Computed values

compound, symmetry, experimental value, theory, remark, V/N [Å³ per atom]
Ga3Pt2La2Ge3, C2, -, SevenNet-l3i5 (machine-learned potential), -, 20.7
Pd2Nb3, I4/mmm, -, PBEsol, -, 16.2
tetragonal barium peroxide, -, volume 16.33 Å³/atom (diffraction), PBEsol, -, 16.0
NbW2TiO8, Cmm2, -, PET-OMat-S (machine-learned potential), doubtful: it relaxed to a cell whose proportions differ from the given one's by over 8%, 12.0
Nb2TiCN2, I4/mmm, -, PBEsol, -, 10.4
AsSeCl, C2/m, -, rVV10, -, 25.3
Ni2PtRh, P4mm, -, PBEsol, -, 12.4
CsBr2, I4/mmm, -, HSE06, -, 48.5
hexagonal lanthanum bromide, -, volume 30.98 Å³/atom (diffraction), r2SCAN, -, 31.8
Ga2Al2IrCo3, Pmmm, -, PET-OMat-S (machine-learned potential), -, 12.4
OsSbTe, P21/c, -, r2SCAN, -, 22.5
CuPtLa2Mg4, Amm2, -, r2SCAN, -, 23.4
Sc2CF2 MXene, -, -, PBEsol, -, 12.8
Cs2InBiI6, R-3, -, PBEsol, -, 47.0
CuPd2Ta, I4/mmm, -, r2SCAN, -, 14.5
VNb2Ti, F-43m, -, SevenNet-0 (machine-learned potential), -, 16.8
RuPN, Pmn21, -, r2SCAN, -, 11.5
Cd5STe3Se, Cm, -, r2SCAN, -, 25.7
Ti8In, I4/mmm, -, PBEsol, -, 17.1
La4In3GaO12, P-1, -, HSE06, -, 13.5
Ti4CuGa5, P4/m, -, PET-OMAD-S (machine-learned potential), -, 14.8
Cu2LaP2, P4/nmm, -, PET-MAD-S 1.6 (machine-learned potential), -, 16.7
rock-salt ScAs, Fm-3m, volume 20.39 Å³/atom (diffraction), PBEsol, -, 19.8
AlAg2, C2/m, -, EAM (force field), -, 17.0
Ag2PdPt5, Fmmm, -, PBEsol, doubtful: it relaxed to a cell whose proportions differ from the given one's by over 8%, 15.3
AuPd2Ba, R-3m, -, LDA, -, 23.1
In3Ge, I4/mmm, -, r2SCAN-L, -, 25.2
SnMnTl2Cl6, R-3, -, r2SCAN, not the ground state, 28.5
Ta2LiKO6, R3, -, LDA, -, 11.8
MoNb2HfB4, C2/m, -, PBEsol, -, 12.0
Ag4LiNaCl6, Cmmm, -, LDA, -, 19.0
Al4AuPtBa2, Amm2, -, r2SCAN, -, 24.9